Computed values

AlB5N6 (P-62m, no. 189)
functional: GW (G0W0@PBE)
theoretical smallest direct gap: 5.428 eV

AgPO2 (P4mm)
functional: PBE+D3(BJ)
crystal density: 5.822 g/cm³
average nearest-neighbour interatomic distance: 1.943 angstrom
lattice parameter a: 3.243 angstrom
lattice parameter c: 4.634 angstrom
⟨d⟩ from the P site to its 4 NNs: 1.752 angstrom

PtSn4 (Ccce, no. 68), -1.5% strain applied along the [001] axis
functional: GGA-PBEsol
remark: doubtful: the k-mesh, or the interpolation on it, may be too coarse
ΔE vs. the undeformed cell: 1.427 meV per atom
stress along the uniaxial loading direction (positive for tension): -1.483 GPa

VPtS4 (P2/m, no. 10)
functional: PBE+D3(BJ)
crystal density: 5.968 g/cm³
average nearest-neighbour interatomic distance: 2.372 angstrom
lattice parameter a: 5.118 angstrom
length of lattice vector b: 3.404 angstrom
lattice parameter c: 5.976 angstrom
conventional unit-cell parameter β: 90.10 degrees

ordered Hf0.5Ti0.5O2 (Pnc2, no. 30), (001) in-plane biaxial strain of +2.4%, no out-of-plane cell relaxation
functional: RPBE
ΔE vs. the undeformed cell: 16.90 meV per atom
mean biaxial stress (tension positive): 9.512 GPa

Ca4Nb2O9 (P-3m1, no. 164)
functional: GGA-PBE
theoretical smallest direct gap: 3.097 eV

Cu2ZnSnSe4 (I-42m), at 2 GPa
functional: MACE-MPA-0 (machine-learned potential)
remark: without LO-TO splitting
maximum zone-center phonon frequency (no LO-TO splitting): 221 cm^-1
experiment: Cu2ZnSnSe4 (I-4) at ambient pressure: highest zone-centre phonon 236 cm⁻¹ (powder, Raman)

AgAs2 (I4/mmm)
functional: GGA-PBEsol
remark: doubtful: it includes the strain energy of another functional's geometry
E_form: 0.3 eV atom⁻¹

HfSiO4 (P321)
functional: MS2
theoretical smallest direct gap: 4.860 eV

Ca2HfRuO6 (C2/m, no. 12), fixed Sr2HfRuO6 cell
functional: GGA-PBEsol
net magnetization: 0.2 μB/atom

ordered WSe1.5S0.5, sheet
functional: r²SCAN
theoretical energy band gap: 1.7 eV

NaSb (P2_1/c, no. 14), (100) biaxial strain, ε = -0.8%
functional: PET-MAD-S 1.6+D3(BJ) (machine-learned potential)
ΔE vs. the undeformed cell: 0.640 meV per atom
mean biaxial stress (tension positive): -0.460 GPa

GaAl2As3 (Cmcm, no. 63), pressure: 6 GPa
functional: GGA-PBE
lattice parameter a: 4.083 angstrom
length of lattice vector b: 22.68 angstrom
lattice parameter c: 5.459 angstrom
crystal density: 4.580 g/cm³
average nearest-neighbour interatomic distance: 2.434 angstrom
shortest Ga nearest-neighbour distance: 2.448 angstrom

MgIn2HfO6 (P-3m1), +2.25% uniaxial strain along [11-20]
functional: r²SCAN
⟨ε_⊥⟩: -0.768 %

AlBN2 (P3m1, no. 156), (0001) biaxial strain, ε = -1.5%
functional: r²SCAN
ΔE vs. the undeformed cell: 7.524 meV per atom
mean biaxial stress (tension positive): -9.272 GPa

BiSbS3, sheet
functional: PBE+D3
E_vac − E_VBM: 6.1 eV